DFT results

Within DFT (PBEsol), the (010) surface of AgCu4Al5 (space group Cm) (8.2 Å film) is found to have an electronic density of states near the Fermi level (within about 0.2 eV) of 0.342 states/eV per atom. Within DFT (PBE), the (110) surface of Li2RhGa (space group F-43m) (6.3 Å film) (remark: doubtful: it includes the strain energy of another functional's geometry) is found to have a specific surface energy of 1.00 J m⁻². Within DFT (PBEsol), the orthorhombic platinum silicide (010) surface (space group #62) (9.0 Å thick layer) is found to have a work function of 5.04 eV. As measured, PtSi (Pnma) has a work function of 4.97 eV. Within DFT (PBE), TiGeSi2N4O2 (space group P1) (remark: doubtful) is found to have an average electron effective mass of 2.16 m₀. Within DFT (r2SCAN), a two-dimensional crystal of Ta2CS2 (tantalum carbosulfide) is found to have an a of 3.287 Å, a lattice parameter b of 5.695 Å, a mean nearest-neighbour distance of 2.334 Å, a geometric thickness (center to center of the outermost atoms) of 5.574 Å and a mean interatomic distance between tantalum and its 6 nearest neighbouring atoms of 2.361 Å. NbTaCN (space group #156) was studied in PET-OMat-S (machine-learned potential) (remark: doubtful: the cell and its end members may not have kept one structure), where its energy relative to the composition-weighted average of TaNbN2 and TaNbC2 in their P-6m2 forms equals -32.19 meV/atom. Within DFT (LDA), the SnMg2SiN4 (100) surface (space group #82) (9.4 Å thick layer) (remark: doubtful: it includes the strain energy of another functional's geometry) is found to have a specific surface energy of 3.15 J m⁻². Within PBE+D3(BJ), an Al-for-Ti substitution in 1T-titanium diselenide (on 1 of 9 sublattice sites) is found to have a ΔE_sub of 1.81 eV. Within MACE-MPA-0 (machine-learned potential), In3NAs2 (space group #44) is found to have a volume per atom of 24.1 Å3/atom. Within DFT (r2SCAN), a C-for-N substitution in YN (yttrium nitride) (space group #194) (on 1 of 24 sublattice sites) is found to have a ΔE_sub of 4.14 eV. Within SCAN, a Ni-for-Cu substitution in intermetallic AgCuAl6 (space group #47) (on 1 of 4 sublattice sites) (remark: doubtful) is found to have an electronic density of states near the Fermi level (within about 0.4 eV) of 0.313 states/eV per atom. Within AM05, MgZnIn4O8 (magnesium zinc indium oxide) (space group #216) is found to have a volume per atom of 13.1 Å3/atom. CuAu-ordered silver indium selenide was studied in DFT (PBE), where its volume per atom equals 29.1 Å3/atom. Experimentally, AgInSe2 (I-42d) has a volume of 27.00 Å³/atom (diffraction). The (110) surface of Fe2CoMn (space group P4/mmm) (3.9 Å film) was studied in DFT (PBE), where its theoretical VBM–CBM gap equals 0.00 eV. Within HSE06@PBE, tetragonal TlS (space group I4/mcm) is found to have a theoretical VBM–CBM gap of 1.24 eV. Measurements on it find a band gap of 0.9 eV. A neutral Sb interstitial in GaInAsSb (space group #160) (52 atoms/cell) was studied in DFT (LDA), where its electronic density of states near the Fermi level (within about 0.4 eV) equals 0.163 states/eV per atom.